Calculations on BaSrZr2O6 (Imm2, no. 44) (+2% axial strain in the [100] direction) with GGA-PBEsol yield a volume of 14 A^3/atom.

In the lab, Ti (P63/mmc) shows a volume of 17.66 Å³/atom (diffraction). Calculations on Ti (Pm-3n, no. 223) with r²SCAN yield a volume of 18 A^3/atom.

Calculations on Cs2Au2HfSe4 (C222, no. 21) with r²SCAN yield a volume of 31 A^3/atom.

With r²SCAN, we obtain for MgCu5S5Se (P3m1, no. 156) ((0001) in-plane biaxial strain of -1.5%) a volume of 18 A^3/atom.

Calculations on Hf3ZrS5Te3 (P3m1, no. 156) with rev-vdW-DF2 yield a volume of 25 A^3/atom.

With HSE06, we obtain for Ca2IrNi3P4 (P-4m2, no. 115) (pressure: 8 GPa) a volume of 14 A^3/atom.

When FeSi2 (P4/mmm) is measured, the volume is 12.88 Å³/atom (diffraction). With r2SCAN+rVV10, we obtain for CaF2-type FeSi2 a volume of 13 A^3/atom.

With GGA-PBEsol, we obtain for RaMoF6 (R-3m, no. 166) ((11-20) in-plane biaxial strain of -2%) a volume of 15 A^3/atom.